Simulation summary

At the HISS level, Er2B3C2 (Cmmm) shows a computed band gap of 0.00 eV.
According to HSE12s, CVMo (P3m1) (superlattice with 1/1 periodicity) has a computed band gap of 0.00 eV. Measurements on CVMo (hexagonal) find a band gap of 0 eV (a metal, no gap).
According to DFT (LDA), IrSn4 (Ccce) has a computed band gap of 0.00 eV. Experimentally, IrSn4 (I41/acd) has a band gap of 0 eV (a metal, no gap).
At the mBEEF level, VCo2Si3 (R3m) shows a computed band gap of 0.00 eV.
According to LAK, IrGe (Pnma) has a computed band gap of 0.00 eV. Experiment gives it a band gap of 0 eV (a metal, no gap).
At the rSCAN level, Ni4SnBiSb2 (Pmm2) (superlattice with 1/1 periodicity) shows a computed band gap of 0.00 eV.
At the optB88-vdW level, ZrPtSSe3 (Cm) shows a computed band gap of 0.45 eV.
At the DFT-HSE06 level, Co3Ni3Pt2 (Pmmm) (superlattice with 1/1 periodicity) shows a computed band gap of 0.00 eV.